Simulation summary

- Mn2Ga2Ge (space group C2/m), (11-1) surface: DFT-r2SCAN work function φ 4.09 eV
- Ti5N4 (space group P-3m1), neutral N vacancy: DFT-r2SCAN vacancy-induced Δμ$_{tot}$ 0.00 μB
- TcGe$_{63}$ (space group #215): DFT-r2SCAN (remark: the magnetic order is undecided) maximum local magnetic moment 0.73 μB, magnetization 0.01 T, energy change from FM to the most stable non-FM ordering -3 meV per magnetic atom
- Cd2SnSiP4 (space group I-4): a calculation of effective masses (r2SCAN on HSE06's structure, without spin-orbit coupling) average hole effective mass 0.58 m_0, m$_h$* along the lightest direction 0.51 m_0, largest principal effective mass of holes 0.63 m_0, valence-band DOS effective mass 1.05 m_0, VB1–VB2 splitting at the VBM 0.10 eV, minimum energy spacing between the highest and second-highest valence bands near the band edge 0.04 eV
- (001) MnFeB surface (space group #12): DFT-r2SCAN work function φ 3.87 eV
- Dy$_3$Co$_3$Cu (space group #63): DFT-r2SCAN (remark: 4f moments left out) maximum local magnetic moment 1.44 μB, magnetization 0.00 T, absolute spin polarisation at the Fermi level 0.00 %, energy change from FM to the most stable non-FM ordering -46 meV per magnetic atom
- Li$_3$AlSiO$_5$ (space group #33): DFT-r2SCAN magnetization M 0.00 μB/atom
- (310) ZrTi$_2$Ga$_5$ surface (space group #127): r2SCAN+rVV10 surface formation energy 1.87 J m⁻²
- Ag$_{16}$BiMg$_7$O$_{32}$ (space group #82), treated as non-magnetic: DFT-r2SCAN density ρ 6.65 g cm⁻³, cohesive energy per atom 3.50 eV/atom, electronic density of states at the Fermi level N(E$_F$) 0.146 per eV per atom
- RaBe(PO$_4$)F (space group #9): DFT-HSE06 theoretical min. direct gap 7.98 eV
- β-HgS, start: HSE06: G₀W₀@HSE06 min. E$_g$^dir (G0W0, HSE06 start) 0.48 eV, difference between the lowest direct and fundamental band gaps (E$_{dir}$ − E$_g$) from G₀W₀ on top of HSE06 0.00 eV; vs expt.: HgS (F-43m): optical gap 0.54 eV (film, absorption edge from transmission and reflection)
- Ba$_2$NiWO$_6$ (space group #225): r2SCAN+rVV10 density ρ 7.84 g cm⁻³, E$_{compound}$ − E$_{competing}$ phases -40 meV/atom, cohesive energy per atom 6.18 eV/atom
- (10$\bar{1}$1) beta-Mn$_3$Al$_9$Si surface: DFT-r2SCAN surface formation energy 1.51 J m⁻²
- Mg$_4$TeSe$_2$S (space group #115), $\mathrm{As_{Se}}$: the study of a defect (r2SCAN+rVV10, against HSE06's band edges, with one trapped carrier's self-interaction removed) defect formation energy at mid-gap under the most favorable growth conditions 0.78 eV
- (11$\bar{2}$1) MnAl$_3$ surface (space group #187): DFT-r2SCAN surface formation energy 1.34 J m⁻²
- Sc$_3$SbO$_7$ (space group #20): DFT-r2SCAN density ρ 4.84 g cm⁻³, E$_{compound}$ − E$_{competing}$ phases 58 meV/atom, cohesive energy per atom 6.23 eV/atom
- KTeF$_5$ (space group #57): DFT-HSE06 theoretical min. direct gap 7.02 eV, theoretical band gap with SOC 6.79 eV
- wulfenite (PbMoO$_4$) (space group #88): a search for surface states (r2SCAN) (remark: may differ on a face or cut of like energy) theoretical energy depth to which empty surface states extend into the bandgap 0.07 eV, theoretical energy by which filled surface states extend into the bandgap 0.06 eV, theoretical part of the energy gap E$_g$ taken up by surface states 0.13 eV
- HgBeS$_2$ (space group #122): an optimally tuned hybrid (PBE-based, with a spin-orbit correction) min. direct gap minus E$_g$ (optimally tuned hybrid DFT) 0.00 eV
- Ag2GaBS4 (space group I-4): DFT-r2SCAN K$_0$ 81 GPa
- CaZn$_7$Ni$_8$O$_{16}$ (space group #166): r2SCAN+U density ρ 6.57 g cm⁻³, E$_{compound}$ − E$_{competing}$ phases 68 meV/atom
- durangite (NaAl(AsO$_4$)F): DFT-HSE06 theoretical VBM–CBM gap 6.08 eV
- BaSrZrSnO$_6$ (space group #129): r2SCAN+rVV10 G 102 GPa, Young's modulus E 255 GPa
- AcPtAl (space group P213): DFT-r2SCAN density ρ 9.68 g cm⁻³, E$_{compound}$ − E$_{competing}$ phases -47 meV/atom, cohesive energy per atom 5.38 eV/atom, electronic density of states at the Fermi level N(E$_F$) 0.33 per eV per atom